| formula | symmetry | case | functional | remark | atomic volume [Å3/atom] | measured |
|---|---|---|---|---|---|---|
| BiCuF₄ | Cmmm | 8 GPa | SevenNet-0 (machine-learned potential) | - | 14.5 | - |
| WCu | P4/mmm | - | PET-OMAD-S (machine-learned potential) | - | 13.6 | - |
| Ca₂MnO₆Ti | P4/mmm | - | DFT-PBEsol | not the ground state | 10.8 | - |
| MnCd | Pm-3m | - | SevenNet-l3i5 (machine-learned potential) | - | 17.7 | - |
| HfSe₄W | Pc | - | DFT-PBE | - | 22.5 | - |
| Mg2PCl | R3m | - | rev-vdW-DF2 | - | 26.2 | - |
| BiNaS₂ | R3̄m | - | DFT-PBEsol | - | 23.4 | - |
| MoO₈Ti₂W | Cm | - | DFT-r2SCAN | - | 12.2 | - |
| ReS₂Se₂W | P6̄m2 | 2 GPa | PBE+D3(BJ) | - | 18.0 | - |
| Mg₂O₆SiTi | R3 | uniaxial [112̄0] strain of -1.2% | rigid-ion Morse (force field) | - | 9.5 | - |
| Mg₂SSe | P3m1 | - | revPBE | - | 25.5 | - |
| BaCaHfZrO6 | Pmmm | - | optB88-vdW | - | 14.4 | - |
| HfO₆Sr₂Ti | Amm2 | - | DFT (LDA) | - | 12.6 | - |
| rhombohedral double perovskite Ba₂BiO₆Ta | - | - | DFT-PBEsol | - | 15.7 | - |
| O₂V | P2₁/c | - | DFT-PBE | - | 9.4 | volume 9.84 Å³/atom (diffraction) |
| wurtzite HgSe | - | - | DFT (LDA) | - | 28.2 | HgSe (F-43m): volume 28.15 Å³/atom (diffraction) |
| PtSTe | P3m1 | - | rev-vdW-DF2 | - | 22.4 | - |
| Ge₂S₅SbSc | P3m1 | - | DFT (LDA) | - | 20.0 | - |
| rutile HfO₂ | - | uniaxial [110] strain of +3% | SevenNet-0+D3(BJ) (machine-learned potential) | - | 12.8 | unstrained HfO2 (P21/c): volume 11.53 Å³/atom (diffraction) |
| Al₅As₅GaP | Cm | - | DFT-r2SCAN | - | 22.4 | - |
| Au₄InSb | F4̄3m | 8 GPa | SevenNet-0 (machine-learned potential) | - | 19.8 | - |
| Mo₂S₃Se₅W₂ | P3m1 | (0001)-plane biaxial strain: +0.8% | PBE+D3(BJ) | - | 19.1 | - |
| Ba2SrSn3O9 | P4/mmm | - | MACE-MPA-0 (machine-learned potential) | - | 14.4 | - |
| AsBrZn₂ | R3m | - | DFT-r2SCAN | - | 25.6 | - |
| Janus SSeSn | - | uniaxial [112̄0] strain of +1.2% | PBE+D3(BJ) | - | 24.2 | - |
| rocksalt SbSc | - | - | DFT-r2SCAN | - | 25.4 | volume 25.14 Å³/atom (diffraction) |
| nevskite (BiSe) | - | (0001)-plane biaxial strain: -4.5% | GFN1-xTB (tight binding) | - | 25.9 | unstrained BiSe (Fm-3m): volume 26.87 Å³/atom (diffraction) |
| MgO₁₀Sn₄Zn | Amm2 | (001)-plane biaxial strain: +2% | rigid-ion Morse (force field) | - | 13.3 | - |
| Cl₆K₅Rb | C2/m | - | PBE+D3 | - | 33.7 | - |
| B₃Li₃NiO₇ | P1̄ | - | PBE+U | - | 9.6 | - |
| BaHfO₆Sc₂ | R32 | - | MACE-MPA-0+D3(BJ) (machine-learned potential) | - | 13.2 | - |
| Na₃O₃Sb | I4̄3m | - | SevenNet-l3i5 (machine-learned potential) | - | 15.9 | - |